Simulation summary

Q: What does r2SCAN+D3(BJ) give for CaHN (space group No. 107) (on the lattice of SrHN)?
A: The low-frequency dielectric constant is 88.8.

Q: What does evGW@r2SCAN give for ordered K0.5Na0.5TlI2 (space group No. 10) (+1.5% uniaxial strain along [100])?
A: The calculated minimum vertical band gap is 4.833 eV.

Q: What does HSE06 give for MoHfB4 (space group No. 71)?
A: The ΔHf is -0.70 eV per atom.

Q: What does r2SCAN give for Pt3Sr2Ge (space group No. 166)?
A: The V/N is 20.0 Å³ per atom.

Task: estimate the r2SCAN result for L12 NbZn3 (space group Pm-3m).
Answer: DOS within ~0.2 eV of EF 0.330 states/eV per atom and mean magnitude of the group velocity on the Fermi surface 5.687 10⁵ m/s

Q: What does BEEF-vdW give for AuCaSrAs (space group No. 216)?
A: The calculated band gap is 0.48 eV.

Task: estimate the HSE06 result for α-WB (space group No. 141) (remark: doubtful: it includes the strain energy of another functional's geometry).
Answer: ΔHf -0.39 eV per atom
Experimentally, it has a formation enthalpy of -63 kJ/mol, or -0.326 eV/atom (α, tetragonal Bg α-MoB-type, 298 K).

Task: estimate the r2SCAN result for Al6Ga3ZrHf2 (space group No. 69).
Answer: softest optical mode frequency at q = 0 (negative if unstable) 70.16 cm-1

Q: What does HSE06 give for Ga7NP6 (space group No. 119)?
A: The lattice parameter a is 3.777 angstrom, the c-axis lattice parameter is 37.05 angstrom, the crystal density is 4.323 g/cc and the mean nearest-neighbour (NN) spacing is 2.293 angstrom.

Task: estimate the r2SCAN result for ordered Mg0.5Cd0.25Zn0.25Se (space group No. 115) (+2% biaxial strain in the (110) plane).
Answer: V/N 26.3 Å³ per atom

Task: estimate the HSE12 result for BeMgAsH (space group No. 156) (on the lattice of MgBePH) (remark: doubtful).
Answer: calculated band gap 0.23 eV

Q: What does HSE12s give for VTa2N3 (space group No. 46)?
A: The DOS within ~0.4 eV of EF is 0.152 states/eV per atom.

Task: estimate the PBEsol result for ordered Mg0.5Cd0.5Sc (space group No. 225).
Answer: ΔHf -0.19 eV per atom

Task: estimate the HSE12 result for ordered Si0.5Sn0.5 (space group No. 186).
Answer: calculated minimum vertical band gap 1.151 eV

Q: What does HSE06 give for SnCuAsTe (space group No. 160)?
A: The softest optical mode frequency at q = 0 (negative if unstable) is 40.74 cm-1.

Task: estimate the r2SCAN result for Cu10InSn (space group C2/m).
Answer: lattice parameter a 7.740 angstrom, b 7.699 angstrom, c-axis lattice parameter 5.611 angstrom, crystal density 9.187 g/cc, mean nearest-neighbour (NN) spacing 2.546 angstrom and conventional-cell β 110.0 deg

Task: estimate the r2SCAN result for InCuIrZr (space group No. 216).
Answer: ΔHf -0.50 eV per atom

Task: estimate the PET-OMat-S (machine-learned potential) result for Ga4In3SbAs6 (space group No. 8) (remark: without LO-TO splitting).
Answer: maximum zone-center phonon frequency (no LO-TO splitting) 238 cm-1

Task: estimate the HISS+SOC result for PbSi2Ge3 (space group No. 156).
Answer: calculated band gap 0.00 eV

Task: estimate the PBEsol result for AuAgK6O2 (space group No. 187) (remark: doubtful).
Answer: direction-averaged optical dielectric constant 5.095 and isotropically averaged refractive index n(λ → ∞) 2.257

Task: estimate the PBEsol result for LuY3O6 (space group No. 156).
Answer: hole eff. mass (directional harmonic avg.) 0.914 m0, VRH shear modulus G 49.75 GPa, Young's modulus E in the Hill approximation 134.7 GPa, C11 261.7 GPa and C12 152.4 GPa

Task: estimate the HSE06 result for In2Ni (space group No. 225) (remark: doubtful).
Answer: DOS within ~0.4 eV of EF 0.318 states/eV per atom

Q: What does r2SCAN give for ScAuIn5 (space group P4/mmm)?
A: The bulk resistivity at room temperature is 30.1 uOhm cm.

Q: What does r2SCAN give for Zn2HgCdMg2Te6 (space group No. 3) (+2.4% biaxial strain in the (001) plane)?
A: The calculated minimum vertical band gap is 0.866 eV.

Q: What does LDA give for AlAuS2 (space group No. 49) (remark: doubtful: it includes the strain energy of another functional's geometry)?
A: The relative energy E_rel (reference: R-3m structure) is 82.22 meV atom⁻¹.

Task: estimate the PBEsol result for ZnSiN2 (space group I-42d).
Answer: calculated minimum vertical band gap 3.351 eV

Task: estimate the LAK result for Cu3S2Se (space group R3m).
Answer: DOS within ~0.2 eV of EF 0.797 states/eV per atom

Task: estimate the LC-ωPBE result for CaS2 (space group No. 71).
Answer: Debye temperature ΘD from the average sound velocity 282.7 K

Task: estimate the PBEsol result for ordered In0.25Ga0.25Al0.5P (space group No. 115).
Answer: C33 118.7 GPa, C44 54.83 GPa, ν (Hill average) 0.275, empirical Vickers hardness estimate 6.475 GPa, vL (polycrystal) 6.286 km/s and transverse elastic wave velocity in the polycrystal 3.501 km/s

Task: estimate the PBEsol result for MoNb2O8 (space group No. 1) (+2.4% biaxial strain in the (001) plane, other dimensions held) (remark: without LO-TO splitting).
Answer: maximum zone-center phonon frequency (no LO-TO splitting) 909 cm-1

Task: estimate the r2SCAN result for ZnMnS2 (space group No. 115) (on the lattice of MnZnSe2).
Answer: maximum local spin moment 4.133 Bohr magnetons

Q: What does r2SCAN+rVV10 give for t-Se (+1% uniaxial strain along [0001])?
A: The V/N is 26.7 Å³ per atom.
Experiment gives unstrained Se (P3221) a volume of 27.10 Å³/atom (diffraction).